Calculated properties

Experimentally, GdVO4 (I41/amd) has a volume of 13.63 Å³/atom (diffraction). DFT (PBE) gives zircon gadolinium orthovanadate a volume of 14 Å³ per atom.

PET-OMAD-S+D3(BJ) (machine-learned potential) gives In2Al2SbPAs2 (P1) (ordering with P1 symmetry, 67% of pairs unlike) a volume of 25 Å³ per atom.

DFT (PBEsol) gives Pd3PtGe2Si2 (Pm) (+1% uniaxial strain parallel to [100]) a volume of 15 Å³ per atom.

DFT (PBEsol) gives HfTi7Si7Ge (Pm) (+4.5% isotropic strain within the (001) plane) a volume of 16 Å³ per atom.

DFT-LDA gives Mg2SnSiN4 (Ama2) a volume of 12 Å³ per atom.

PET-OMAD-S (machine-learned potential) gives In4BP5 (Cm) (-2% isotropic strain within the (001) plane) a volume of 21 Å³ per atom.

In the lab, NaIn (Fd-3m) shows a volume of 24.63 Å³/atom (diffraction). MACE-MPA-0 (machine-learned potential) predicts that NaIn (Fd-3m) has a volume of 26 Å³ per atom.

DFT (PBEsol) predicts that SbBN2 (R3m) (-0.8% biaxial strain in the (0001) plane) has a volume of 10 Å³ per atom.

Measurements on Ni (Fm-3m) find a volume of 10.94 Å³/atom (diffraction). r2SCAN meta-GGA predicts that hcp nickel (P6_3/mmc) has a volume of 11 Å³ per atom.

As measured, unstrained ZnS (P63mc) has a volume of 19.81 Å³/atom (diffraction). MACE-MPA-0 (machine-learned potential) predicts that wurtzite zinc(II) sulfide (P6_3mc) (+2.4% isotropic strain within the (0001) plane) has a volume of 21 Å³ per atom.

DFT (PBEsol) gives MgAg2In (Fm-3m) (-3% uniaxial strain parallel to [111]) a volume of 18 Å³ per atom.

DFT (PBEsol) predicts that ThIr2Si2 (P4/nmm) has a volume of 17 Å³ per atom.